formula; symmetry; method; mean atomic volume [A^3/atom]; lab value
HgCl2; No. 62; r2SCAN+D4; 27.2; volume = 27.37 Å³/atom (diffraction)
ZrIn2; No. 65; DFT-r2SCAN; 22.2; -
GaAlSeS2; No. 44; HSE06+D3; 23.4; -
RbCu3Cl4; No. 5; r2SCAN+rVV10; 23.2; -
BiSBr; No. 62; r2SCAN+D4; 29.5; volume = 26.00 Å³/atom (diffraction)
LaMgPb; No. 139; r2SCAN+rVV10; 29.4; -
LuHfN2; I41/amd; DFT-r2SCAN; 12.3; -
Mg3InAs3; No. 20; DFT-r2SCAN; 25.2; -
CuSbSe2; No. 216; DFT-r2SCAN; 24.5; -
CaHfS3; No. 62; r2SCAN+rVV10; 21.3; -
IrAl3; P63/mmc; DFT-r2SCAN; 15.3; -
LiPt2Zn; No. 123; DFT-r2SCAN; 13.6; -
La4Ge3; No. 220; DFT-r2SCAN; 29.6; -
NaLiV2O6; No. 15; r2SCAN+rVV10; 12.2; volume = 13.27 Å³/atom (diffraction)
Y2O2(CN2); No. 164; DFT-r2SCAN; 13.9; -
ScAuAl; No. 62; DFT-r2SCAN; 18.5; -
KInO; No. 160; r2SCAN+rVV10; 20.3; -
Lu3Si3B2H; P-62m; DFT-r2SCAN; 14.8; -
CsLiTeO3; No. 160; BEEF-vdW; 25.1; -
NaNH2; No. 15; DFT-r2SCAN; 9.2; NaNH2 (Fddd): volume = 11.79 Å³/atom (diffraction)
LiCaPb; No. 187; DFT-r2SCAN; 26.0; -
NaSr3SbO6; No. 167; DFT-r2SCAN; 14.5; -
Cs2RhH5; No. 123; DFT-r2SCAN; 20.1; -
La2OsAl3; No. 166; DFT-r2SCAN; 20.7; -